We ran MS0 on ScMg₂Ge (P4/mmm, No. 123) and found that its average volume per atom is 19.6 Å3/atom. When VCdCuO₄ (Cmcm, No. 63) is calculated with r²SCAN, the average volume per atom is 12.5 Å3/atom. Experiment gives it a volume of 12.72 Å³/atom (diffraction). When RbCoSe2 (I-4m2) is calculated with GGA-PBEsol, the average volume per atom is 24.3 Å3/atom. When NiCoTiHf (Amm2, No. 38) is calculated with r²SCAN, the average volume per atom is 14.6 Å3/atom. We ran GGA-PBEsol on Ag₇Ir (Fm-3m, No. 225) and found that its average volume per atom is 16.2 Å3/atom. We ran GGA-PBEsol on BaPtZnGa2 (I-4m2) and found that its average volume per atom is 21.1 Å3/atom. When TiZr₂HfN₂ (Amm2, No. 38) is calculated with HSE, the average volume per atom is 14.8 Å3/atom. We ran HSE on Zr2AuCu (I4/mmm) and found that its average volume per atom is 18.5 Å3/atom.